DFT results

[DFT-r2SCAN] Cu2CoAlS4 [No. 115]: magnetization M = 0.0 μ_B/atom
[DFT-r2SCAN] Na2LiGa [No. 225]: magnetization M = 0.0 μ_B/atom
[r2SCAN+U+rVV10] AgMnTiI6 [No. 149]: crystal density = 5.25 g/cc, energy above the lowest-energy combination of other phases = 11 meV/atom
[r2SCANh] Cu2CoO4 [No. 2]: magnetization M = 0.0 μ_B/atom
[r2SCAN+rVV10] Ca4PtO6 [No. 167]: magnetization M = 0.0 μ_B/atom
[PBEsol+DMFT at 600 K, paramagnetic] AlCr(BO3)2 [R-3], double counting: following, kelvin: 600: largest dynamically screened local magnetic moment along a single axis in the paramagnetic phase (DMFT) = 3.0 μ_B, largest instantaneous local magnetic moment along one axis from DMFT = 3.11 μ_B
[DFT-r2SCAN] NaAuCl2 [No. 140]: magnetization M = 0.0 μ_B/atom
[DFT-r2SCAN] Ra2HfO4 [No. 139]: volume per atom = 18 Å³ per atom
[a learned potential, on a structure that the potential relaxed and DFT didn't] Y2TcO5 [No. 12]: V_MLIP (MLIP-relaxed geometry, not DFT-relaxed) = 12.98 Å³ per atom, E_f (MLIP energy and geometry, not DFT-relaxed) = -3.121 eV/atom, MLIP energy above competing phases (MLIP-relaxed structure, no DFT relaxation) = -13 meV/atom
[DFT-HSE06] Sb2SeS2 [No. 4]: theoretical energy band gap = 1.9 eV; vs experimental value: Sb2SeS2 (alloy, Pnma): band gap 1.42 eV (film, optical transmission)
[r2SCAN+rVV10] NH4HCO2 [No. 7]: formation energy = -0.8 eV/atom; vs experimental value: formation enthalpy -567.5 kJ/mol (quoted from a thermochemical compilation)
[DFT-r2SCAN] GdWB2 [No. 12]: theoretical energy band gap = 0.0 eV
[r2SCAN+U] BaPr2NiO5 [No. 71] (remark: 4f moments left out): maximum magnetic moment on an individual atom = 1.62 μ_B, μ_0M_s = 0.00 T, lowest energy among non-FM spin configurations, referenced to FM = -50 meV per magnetic atom
[r2SCAN+U] lithium manganese oxide [No. 12]: volume per atom = 9 Å³ per atom; vs experimental value: LiMn2O4 (Fd-3m): volume 9.99 Å³/atom (diffraction)
[DFT-r2SCAN] MnCo3N [Pm-3m]: formation energy = -0.1 eV/atom
[DFT-r2SCAN] Cs2CuO2 [No. 72]: crystal density = 5.18 g/cc, energy above the lowest-energy combination of other phases = 135 meV/atom, E_coh = 3.22 eV/atom
[DFT-r2SCAN] Be4AlPS4 [No. 82]: elastic shear modulus = 61.1 GPa, Young's modulus = 149 GPa
[DFT-r2SCAN] Zr2RuPtBi2 [No. 122]: formation energy = -0.7 eV/atom
[r2SCAN+rVV10] CuAu-ordered Ga2SbAs [P-4m2]: crystal density = 5.49 g/cc, energy above the lowest-energy combination of other phases = 35 meV/atom, E_coh = 3.27 eV/atom
[DFT-r2SCAN] La8Sb3I8 [P-3m1]: crystal density = 5.22 g/cc, energy above the lowest-energy combination of other phases = 28 meV/atom, E_coh = 4.14 eV/atom, N(EF) = 0.35 per eV per atom
[DFT-r2SCAN] CaB2C6 [No. 65]: magnetization M = 0.0 μ_B/atom
[DFT-HSE06] LiZnVO4 [Imma]: theoretical min. direct gap = 4.31 eV
[a test of r2SCAN+U's magnetic order (no splitting calculated)] MgFe3O2(PO4)2 [P21/m]: mean AM spin splitting at the HSE06 level = 0.000 eV
[r2SCAN+rVV10] SrMn2O4 [No. 11]: maximum magnetic moment on an individual atom = 3.16 μ_B, μ_0M_s = 0.00 T, lowest energy among non-FM spin configurations, referenced to FM = -90.1 meV per magnetic atom